DFT results

orthorhombic AgSe2NbO7 (Cmcm); B3LYP; calculated Eg: 3.12 eV [measured: band gap = 3.12 eV (powder, 295 K, diffuse reflectance)]
CsPbI2Br (Pmmm), started as P21/m; revPBE+D3(BJ); calculated Eg: 2.15 eV
trigonal TaTiSe4 (P-3m1); rev-vdW-DF2; calculated Eg: 0.00 eV
orthorhombic VNbTi2S8 (Pmmm); r²SCAN; calculated Eg: 0.00 eV
Ga3AlO6 (Cm), -1.5% biaxial strain in the (001) plane; PBEsol; calculated Eg: 2.76 eV [measured: Al0.5Ga1.5O3 (alloy, monoclinic beta, C2/m): band gap = 5.15 eV (film, XPS energy loss onset)]
trigonal ReWS3Te (P3m1), fixed VReS3Te cell; PBE+D3(BJ); calculated Eg: 0.00 eV
tetragonal Ti4H5 (P-42m), (001) plane strained biaxially by +3%, remaining dimensions unchanged; PBE; calculated Eg: 0.00 eV
orthorhombic WIr2TaO8 (Cmm2); PBEsol; calculated Eg: 0.00 eV
hexagonal GaTlSSe (P-6m2); LDA; calculated Eg: 0.00 eV
tetragonal SnPbAu2Te4 (I-4); MS2; calculated Eg: 0.00 eV
cubic Ni2Si (Fm-3m); r²SCAN; calculated Eg: 0.00 eV [measured: Ni2Si (Pnma): band gap = 0 eV (metallic, no gap)]
Nb2AsP (Cc), +0.8% biaxial strain in the (001) plane; r²SCAN; calculated Eg: 0.00 eV